Computed values

Q: What does PET-OMat-S+D3(BJ) (machine-learned potential) give for the sodium lithium zirconium selenide NaLi3ZrSe4 (P-43m, No. 215) (remark: without LO-TO splitting)?
A: The highest zone-center phonon is 421 cm-1.

When YVO4 (I41/amd) is measured, the volume is 13.28 Å³/atom (diffraction).
Task: estimate the DFT (PBEsol) result for yttrium orthovanadate (I41/amd, No. 141).
Answer: volume 13 Å³/atom

Q: What does r2SCAN+rVV10 give for GeAs2STe3 (R3m, No. 160)?
A: The formation energy is 0.0 eV/atom.

Q: What does evGW0@r2SCAN give for CsYSeTe (R3m)?
A: The calculated smallest direct gap is 3.131 eV.